First-principles data

| formula | space group | system | functional | remark | result | expt. |
|---|---|---|---|---|---|---|
| Ti2ZnSb3 | P-4m2 | - | GGA-PBEsol | - | mean density of states in a window of roughly ±0.4 eV centred on EF 0.648 states/eV per atom | - |
| MnAu2Ag(100) | I-4m2 | 8.0 Å film | TASK | - | largest atomic spin magnetic moment 4.533 Bohr magnetons | - |
| K2Na2ThO4(001) | C2/m | 21.3 Å film | rMS-RPBEl | doubtful: it includes the strain energy of another functional's geometry | surface energy σ 0.23 J m⁻² | - |
| CaNiSi3 | I4mm | - | r2SCAN+rVV10 | - | mean density of states in a window of roughly ±0.4 eV centred on EF 0.262 states/eV per atom | - |
| Ga7AlTe2Se6 | P3m1 | Cl substituting for Se (Cl_Se) (site 5 of 6), 1 in 18 | r2SCAN+D3(BJ) | - | unit-cell parameter a 3.844 Å; c 32.54 Å; average of the 3 shortest interatomic distances from the doping site 2.572 Å; ΔV/V (per-atom volumes) 0.172 % | - |
| C15 ZrCo2 | Fd-3m | - | TM | - | mean density of states in a window of roughly ±0.4 eV centred on EF 1.261 states/eV per atom | - |
| BaCu2In | R-3m | - | PET-OMat-S (machine-learned potential) | - | elastic stiffness coefficient c44 9.36 GPa; Poisson's ratio from the Hill-averaged bulk and shear moduli 0.347; aggregate compressional wave velocity VP 3.218 km/s; vt (polycrystal) 1.556 km/s; Debye temperature ΘD from the average sound velocity 177.3 K | - |
| ordered Mg2In2.5Ga0.5(100) | P-1 | 10.2 Å film | MS-PBEl | doubtful: it includes the strain energy of another functional's geometry | surface energy σ 0.60 J m⁻² | - |
| ordered In0.625Ga0.375Se | Pm | neutral Ga vacancy defect (v_Ga) (site 1 of 3), 32-atom cell, from the pure elements | r2SCAN+D3(BJ) | - | formation enthalpy 2.53 eV | - |
| Pd4Bi3(101) | I4/mmm | 10.4 Å film | GGA-PBEsol | - | surface energy σ 0.94 J m⁻² | - |
| TiIrGe | P-62c | neutral Ti vacancy defect (v_Ti), 36-atom cell, from the pure elements | TM | doubtful: it includes the strain energy of another functional's geometry | formation enthalpy 3.84 eV | - |
| In3GaP4 | I212121 | neutral P-on-In antisite (site 2 of 3), 32-atom cell | GGA-PBEsol | doubtful | total spin moment ms of the cell 0.254 Bohr magnetons; largest atomic spin magnetic moment 0.032 Bohr magnetons | - |
| kesterite Cu2ZnSnSe4 | I-4 | Ga substituting for Cu (site 1 of 2), 1 in 8 | AM05 | doubtful: it includes the strain energy of another functional's geometry | energy of substitution 0.38 eV | - |
| SrAg3Ga | I4mm | - | MS-B86bl | - | mean density of states in a window of roughly ±0.2 eV centred on EF 0.442 states/eV per atom | - |
| scheelite-type CaMoO4 | I41/a | Ge substituting for O, 1 in 16 | HSE | - | energy of substitution 7.05 eV | - |
| Mg4Au5Al(101) | P4/mmm | 12.7 Å film | GGA-PBEsol | - | surface energy σ 1.24 J m⁻² | - |
| AgTeI | C2/m | - | PET-OMat-S (machine-learned potential) | - | G_VRH 8.01 GPa; E_VRH 19.01 GPa; Poisson's ratio from the Hill-averaged bulk and shear moduli 0.186; aggregate compressional wave velocity VP 1.891 km/s; vt (polycrystal) 1.174 km/s; Debye temperature ΘD from the average sound velocity 118.4 K | - |
| Ga2AlN3 | C2221 | (110) surface, 8.5 Å film | GGA-PBEsol | doubtful: the gap is so narrow that the bands may be crossed or inverted | calculated minimum vertical band gap 0.133 eV | Ga2AlN3 (alloy, P63mc): band gap = 4.09 eV (film, photoluminescence peak) |
| Ta4NbMo2C7 | Cm | - | r²SCAN | - | unit-cell parameter a 10.43 Å; lattice parameter b 3.134 Å; c 9.416 Å | - |
| Co4FePtNi12 | P-1 | - | r²SCAN | - | enthalpy of formation -0.03 eV per atom | - |
| In3Ga2P4Sb | P1 | neutral Ga-on-In antisite (site 1 of 3), 40-atom cell, from the pure elements | GGA-PBEsol | - | formation enthalpy -0.25 eV | - |
| La2Cu2Ga | P4/mbm | Ge substituting for Ga (Ge_Ga), 1 in 6 | r²SCAN | - | unit-cell parameter a 7.616 Å; c 3.945 Å; average of the 12 shortest interatomic distances from the doping site 3.297 Å; ΔV/V (per-atom volumes) -0.179 % | - |
| FrMnBr3 | P63/mmc | - | LDA+U+SOC | not the ground state | largest atomic spin magnetic moment 4.569 Bohr magnetons; maximum absolute local orbital moment 0.008 Bohr magnetons | - |
| NiPt | C2/m | - | WC | - | mean density of states in a window of roughly ±0.4 eV centred on EF 1.433 states/eV per atom; spin polarization near EF -44.48 %; largest atomic spin magnetic moment 0.755 Bohr magnetons | Ni0.5Pt0.5 (alloy, Fm-3m): ordered moment = 0.28 μB (for Ni, magnetic diffuse neutron scattering) |